First-principles data

BiAlCdTe [R3m] by r2SCAN meta-GGA → mean atomic volume 34 Å³ per atom
Zr<sub>3</sub>Y<sub>5</sub>N<sub>8</sub> [R-3m] by r2SCAN meta-GGA → mean atomic volume 13 Å³ per atom
Na [Im-3m] by r2SCAN meta-GGA → mean atomic volume 38 Å³ per atom; vs measured: volume 37.98 Å³/atom (78 K, diffraction)
Al<sub>2</sub>Ta [Pnma] by r2SCAN meta-GGA → mean atomic volume 16 Å³ per atom
Al<sub>5</sub>Cu<sub>2</sub>Zr [I4/mmm] by r2SCAN meta-GGA → mean atomic volume 15 Å³ per atom
BaSrPb6 [R3m] by r2SCAN meta-GGA → mean atomic volume 33 Å³ per atom
wurtzite-derived zinc silicon nitride by r2SCAN meta-GGA → mean atomic volume 10 Å³ per atom
EuTiO3 [Pm-3m] by r2SCAN meta-GGA → mean atomic volume 12 Å³ per atom; vs measured: volume 11.91 Å³/atom (diffraction)
CrO3 [Ama2] by r²SCAN+rVV10 → mean atomic volume 14 Å³ per atom; vs measured: volume 14.71 Å³/atom (diffraction)
AlLa<sub>2</sub>Ge<sub>6</sub> [P-3m1], spin-paired calculation by r2SCAN meta-GGA → mean atomic volume 21 Å³ per atom
AlTaB [Cmcm] by r2SCAN meta-GGA → mean atomic volume 12 Å³ per atom
In<sub>2</sub>Sc<sub>4</sub>O<sub>9</sub> [P-3c1] by r2SCAN meta-GGA → mean atomic volume 12 Å³ per atom
AlGaCu<sub>2</sub>Se<sub>4</sub> [I-4] by r2SCAN meta-GGA → mean atomic volume 22 Å³ per atom
Ni<sub>5</sub>SrP<sub>2</sub> [Immm] by r2SCAN meta-GGA → mean atomic volume 14 Å³ per atom
Ta<sub>2</sub>ZrN [P4/nmm] by r2SCAN meta-GGA → mean atomic volume 15 Å³ per atom
Ta<sub>2</sub>Bi<sub>4</sub>O<sub>11</sub> [P-1] by r2SCAN meta-GGA → mean atomic volume 15 Å³ per atom
Pb2Y2O7 [Fd-3m] by r2SCAN meta-GGA → mean atomic volume 14 Å³ per atom
Ca2ScO3 [Immm] by r2SCAN meta-GGA → mean atomic volume 13 Å³ per atom
InCoTc [I4mm] by r2SCAN meta-GGA → mean atomic volume 15 Å³ per atom
TaMgN<sub>2</sub> [P6<sub>3</sub>/mmc] by r2SCAN meta-GGA → mean atomic volume 10 Å³ per atom
beta-gallium sesquioxide by r2SCAN meta-GGA → mean atomic volume 10 Å³ per atom; vs measured: volume 10.44 Å³/atom (273 K, diffraction)
SnAuLi<sub>2</sub> [F-43m] by r2SCAN meta-GGA → mean atomic volume 17 Å³ per atom; vs measured: volume 16.68 Å³/atom (diffraction)
HfK<sub>2</sub>O<sub>3</sub> [P6<sub>3</sub>/mcm] by r2SCAN meta-GGA → mean atomic volume 15 Å³ per atom
Fe<sub>2</sub>Y<sub>2</sub>C<sub>3</sub> [C2/m] by r2SCAN meta-GGA → mean atomic volume 13 Å³ per atom
NiMg<sub>2</sub>O<sub>3</sub> [Immm] by r²SCAN+rVV10 → mean atomic volume 9 Å³ per atom
SrAs<sub>2</sub>O<sub>6</sub> [P-31m] by r2SCAN meta-GGA → mean atomic volume 12 Å³ per atom
ScCuBaS<sub>3</sub> [Cmcm] by r2SCAN meta-GGA → mean atomic volume 21 Å³ per atom
double perovskite TaAlCa<sub>2</sub>O<sub>6</sub> by r2SCAN meta-GGA → mean atomic volume 11 Å³ per atom
In<sub>2</sub>Au<sub>4</sub>La [I4/mmm] by r2SCAN meta-GGA → mean atomic volume 21 Å³ per atom
tristrontium tungstate (Sr<sub>3</sub>WO<sub>6</sub>) [P2<sub>1</sub>/c] by r2SCAN meta-GGA → mean atomic volume 15 Å³ per atom
IrNi<sub>7</sub> [Fm-3m] by r2SCAN meta-GGA → mean atomic volume 11 Å³ per atom
dilead trioxide (Pb<sub>2</sub>O<sub>3</sub>) [P2<sub>1</sub>/c] by r2SCAN meta-GGA → mean atomic volume 16 Å³ per atom; vs measured: volume 15.28 Å³/atom (diffraction)